DFT results

Compound & Symmetry & Case & measured & Functional & Remark & Result \\
\hline
VMn$_{3}$O$_{8}$ & R-3m & +1.5% uniaxial strain along [11-20] & - & PBE+D3(BJ) & doubtful: the average over energy may be far from the value at the Fermi level itself, and can even change the other way & near-E$_{F}$ spin polarization 38.90 % \\
Al$_{2}$TaNbN$_{4}$O$_{2}$ & P1 & -2% biaxial strain in the (001) plane & - & DFT (PBE) & - & a 5.342 Å; b-axis length 5.716 Å; lattice parameter c 5.927 Å; density 4.259 g/cm3; average nearest-neighbor distance 1.829 Å; shortest Al nearest-neighbour distance 1.765 Å \\
lead(II) chloride & - & nanosheet & - & DFT (PBE) & - & directionally averaged hole effective mass (harmonic mean) 1.926 m_e; in-plane ⟨Y$_{2D}$⟩ 16.18 N/m \\
ScZnAlC$_{2}$ & P-4m2 & at 4 GPa & - & DFT (PBEsol) & - & calculated VBM–CBM gap 0.5 eV \\
Hf$_{2}$Ti$_{3}$N$_{5}$ & R-3m & -1% uniaxial strain along [0001] & - & MACE-MPA-0 (machine-learned potential) & - & cell volume per atom 10 Å³ per atom \\
TiTaAl$_{6}$ & Cmmm & +1.5% biaxial strain in the (001) plane & - & EAM (force field) & - & cell volume per atom 17 Å³ per atom \\
hafnium titanate & P-42$_{1}$m & -1% uniaxial strain along [100] & - & rev-vdW-DF2 & - & cell volume per atom 11 Å³ per atom \\
Zr$_{3}$GeO$_{8}$ & Immm & +1% uniaxial strain along [010] & unstrained Zr3GeO8 (I-42m): volume = 10.91 Å³/atom (diffraction) & PET-MAD-S 1.6 (machine-learned potential) & - & cell volume per atom 12 Å³ per atom \\
cesium copper tribromide & P6$_{3}$/mmc & - & - & DFT (PBEsol) & doubtful & net magnetization 0.1 μB per atom \\
SnSi5C6 & P3m1 & - & - & PW91 & - & directionally averaged hole effective mass (harmonic mean) 0.619 m_e \\
Ga$_{5}$AlN$_{6}$ & R3 & - & - & HSE06@PBE & - & calculated direct band gap 3.598 eV \\
NaMn$_{2}$PbF$_{9}$ & C2/c & - & - & DFT (r2SCAN) & - & net magnetization 0.6 μB per atom \\
Co$_{2}$Pt$_{3}$Si$_{10}$ & I4/mmm & at 1.5 GPa & - & DFT (r2SCAN) & - & volume change -0.822 % \\
Si$_{7}$Ge & P-43m & -2.4% biaxial strain in the (001) plane & - & DFT (PBEsol) & - & strain energy 12.57 meV/atom; direction-averaged in-plane stress σ$_{ip}$ (positive for tension) -4.229 GPa \\
Ta$_{2}$Te$_{5}$ & I4/mmm & - & - & DFT (r2SCAN) & - & density of electronic states g(E) within roughly 0.2 eV on either side of the Fermi level 0.617 states/eV per atom \\
NbMoV$_{2}$O$_{8}$ & Pmmm & - & - & MACE-MPA-0 (machine-learned potential) & - & cell volume per atom 12 Å³ per atom \\
MgZnO$_{2}$ & P3m1 & - & - & rigid-ion Morse (force field) & - & G$_{VRH}$ 34.34 GPa; E$_{VRH}$ 94.89 GPa; elastic stiffness constant C$_{11}$ 190.8 GPa; elastic stiffness constant C$_{12}$ 126.5 GPa; elastic stiffness constant C$_{13}$ 110.4 GPa; elastic stiffness constant C$_{33}$ 146.9 GPa \\
Ge$_{2}$Sc$_{2}$Te$_{5}$ & P-3m1 & - & - & DFT-LDA & - & effective mass of electrons 0.44 m_e \\
LiCuI2 & Pmn21 & - & - & DFT (PBE) & doubtful: it includes the strain energy of another functional's geometry & formation enthalpy -0.8 eV per atom \\
In$_{2}$Ga$_{2}$SbP$_{3}$ & Cmm2 & +5.4% shear strain between [100] and [010] & - & MACE-MPA-0+D3(BJ) (machine-learned potential) & - & strain energy 4.409 meV/atom; shear stress component 1.039 GPa \\
W$_{4}$S$_{3}$Se$_{5}$ & P3m1 & - & - & GFN1-xTB (tight binding) & - & cell volume per atom 18 Å³ per atom \\
InGaN2 & P-4m2 & - & - & SevenNet-l3i5+D3(BJ) (machine-learned potential) & - & cell volume per atom 14 Å³ per atom \\
cotunnite-type calcium fluoride & - & -3% uniaxial strain along [010] & unstrained CaF2 (Fm-3m): smallest direct gap = 12.1 eV (far-UV reflectance) & DFT (r2SCAN) & - & calculated direct band gap 8.620 eV \\
Mn$_{3}$Co$_{5}$ & Im-3m & - & - & PET-OMat-S (machine-learned potential) & - & bulk modulus B$_{0}$ 154 GPa \\